Computed values

hybrid DFT (HSE06) predicts that BaSrBiSbO6 (space group R3) has a theoretical band gap of 3.10 eV.
DFT-PBEsol gives a (21-31)-oriented surface of Ba-Al compound BaAl5 (space group P6/mmm, #191) a surface energy of 0.89 J/m².
DFT (r2SCAN) gives SrCaN2 (space group C2/m) a volume of 19.9 Å³ per atom.
r2SCAN+rVV10 gives β-GaSe (space group P63/mmc) a volume of 24.6 Å³ per atom. In the lab, it shows a volume of 24.24 Å³/atom (diffraction).
DFT (r2SCAN) predicts that a (110)-oriented surface of L21 Pd2MnIn has a surface energy of 1.20 J/m².
hybrid DFT (HSE06) predicts that calcium magnesium vanadium oxide (CaMg7V8O16) (space group P-1, #2) has a formation energy of -2.64 eV per atom.
DFT (r2SCAN) predicts that a (311)-oriented surface of Hf-Al compound HfAl2 (space group Fd-3m, #227) has a surface energy of 1.80 J/m².
DFT (r2SCAN) predicts that CeNiB4 (space group I4/mmm) has a volume of 10.3 Å³ per atom.
DFT (r2SCAN) predicts that the Sr-Ag-Ga compound SrAg9Ga2 (space group I41/amd, #141) has a net magnetic moment of 0.00 μB per atom.
r2SCAN+rVV10 gives a (110)-oriented surface of stannite-type Cu2HgSnSe4 a surface energy of 0.53 J/m².
r2SCAN+rVV10 gives Sc3SnO (space group Cmcm) a volume of 17.7 Å³ per atom.
DFT (r2SCAN) predicts that potassium bismuth niobium oxide (KBi5Nb4O18) (space group Cm, #8) has a formation energy of -2.21 eV per atom.
DFT (r2SCAN) predicts that a (001)-oriented surface of Zr4BN2 (space group C2/m, #12) has a work function of 3.33 eV.
DFT (r2SCAN) gives MoAs2O7 (space group P21/c) a formation energy of -1.57 eV per atom.
DFT (r2SCAN) predicts that the (11-20) surface of MnNi4Ga3 (space group R-3m) has a work function of 4.77 eV.
r2SCAN+rVV10 predicts that tetragonal strontium magnesium tungstate has a depth of the self-trapped hole's level of 1.80 eV and a hole self-trapping energy of 0.537 eV.
DFT (r2SCAN) gives interstitial Ni in Fe2Co3 (space group I4/mmm) a volume that one added Ni atom takes up of 18.5 Å³ and a change of the cell's net moment with one Ni atom added of 1.11 μB.
DFT (r2SCAN) predicts that Na15TlPt8H16F64 (space group C2) has a net magnetic moment of 0.00 μB per atom.
HSE06 with spin-orbit coupling where it matters, at 300 K gives barium zinc arsenide (Ba2ZnAs2) (space group Ibam, #72) a density-of-states mass of the holes in HSE06 of 1.55 mₑ.
r2SCAN+rVV10 gives barium palladium germanide (BaPdGe3) (space group I4mm, #107) a volume of 21.5 Å³ per atom.
DFT (r2SCAN) predicts that Hf3ZrN (space group Cm) has an elongation of the equilibrium shape of 1.06, a flatness of the equilibrium shape of 1.06, a share of the equilibrium shape on its main form of face of 18 %, a mean surface energy of the equilibrium shape of 2.081 J/m², a formation energy of a 5 nm particle of -0.500 eV per atom and a sphericity of the equilibrium shape of 0.95.
DFT (r2SCAN) gives a (113)-oriented surface of cobalt nickel boride (CoNiB) (space group Fmmm, #69) an adsorption energy of whole NH3 in r2SCAN of -1.11 eV.
DFT (r2SCAN) predicts that magnesium rhodium boride (Mg8Rh4B) (space group Fd-3m, #227) has a theoretical band gap of 0.00 eV.
r2SCAN+rVV10 predicts that a (001)-oriented surface of Y-Zr-Sn compound YZrSn (space group I4/mmm, #139) has a work function of 2.85 eV.